Cs5P5Se12 (P-4): calculated and measured properties

### Band gap
| source | value | notes |
|---|---|---|
| TASK, on the r²SCAN+rVV10 structure | 2.20 eV | calculated |
| DFT (LDA) | 1.24 eV | calculated |
| DFT-r2SCAN | 1.80 eV | calculated |
| PBE0 | 3.06 eV | calculated |
| optB86b-vdW | 1.28 eV | calculated |
| rVV10 | 1.05 eV | calculated |
| DFT-PBEsol | 1.35 eV | calculated |
| DFT-PBE | 1.48 eV | calculated |
| BEEF-vdW | 1.50 eV | calculated |
| GLLB-SC, on the r²SCAN+rVV10 structure | 2.61 eV | calculated |
| vdW-DF-cx | 1.31 eV | calculated |
| LC-ωPBE, on the r²SCAN+rVV10 structure | 6.61 eV | calculated |
| DFT-HSE06 | 2.21 eV | calculated |
| HSEsol | 2.25 eV | calculated |
| experiment | 2.17 eV | optical gap, approximate absorption edge |

### Volume
| source | value | notes |
|---|---|---|
| DFT-PBEsol | 32.67 Å³/atom | calculated |
| DFT-PBE | 36.33 Å³/atom | calculated |
| revPBE+D3 | 32.63 Å³/atom | calculated |
| r²SCAN0 | 34.7 Å³/atom | calculated |
| DFT-r2SCAN | 34.85 Å³/atom | calculated |
| PBE0 | 35.71 Å³/atom | calculated |
| DFT (LDA) | 30.33 Å³/atom | calculated |
| optB86b-vdW | 32.59 Å³/atom | calculated |
| SCAN | 34.36 Å³/atom | calculated |
| DFT-HSE06 | 35.8 Å³/atom | calculated |
| PBE+D3 | 32.67 Å³/atom | calculated |
| LAK | 35.24 Å³/atom | calculated |
| r²SCAN+rVV10 | 32.93 Å³/atom | calculated |
| BEEF-vdW | 36.81 Å³/atom | calculated |
| experiment | 33.46 Å³/atom | 292 K, diffraction |

### Lattice constant a
| source | value | notes |
|---|---|---|
| BEEF-vdW | 14.37 Å | calculated |
| LAK | 14.26 Å | calculated |
| optB88-vdW | 13.89 Å | calculated |
| revTPSS | 14.19 Å | calculated |
| DFT-HSE06 | 14.25 Å | calculated |
| PBE0 | 14.29 Å | calculated |
| B3LYP | 14.74 Å | calculated |
| DFT-PBE | 14.36 Å | calculated |
| revPBE+D3 | 13.78 Å | calculated |
| DFT-r2SCAN | 14.17 Å | calculated |
| optB86b-vdW | 13.79 Å | calculated |
| MS2 | 14.21 Å | calculated |
| DFT-PBEsol | 13.87 Å | calculated |
| DFT (LDA) | 13.51 Å | calculated |
| experiment | 13.968 Å | 292 K, diffraction |